Computed values

magnesium zinc selenide MgZnSe2 (space group P3m1), biaxially strained by -1% in the (0001) plane by HSE06@PBE → computed band gap 2.68 eV
c-BN by WC → cell volume per atom 5.9 A^3/atom; vs experimental value: volume 5.91 Å³/atom (diffraction)
B32 LiGa by PET-OMAD-S (machine-learned potential) → longitudinal wave velocity of the polycrystalline aggregate 4.272 km s⁻¹, polycrystalline transverse sound velocity 2.438 km s⁻¹, θ_D from elastic constants 330.2 K
rock-salt NaH, at a pressure of 3 GPa by PBEsol → Hill-averaged shear modulus G_H 25.36 GPa, E_Hill 61.33 GPa, elastic constant C11 71.28 GPa, elastic constant C12 17.09 GPa, elastic constant C44 24.27 GPa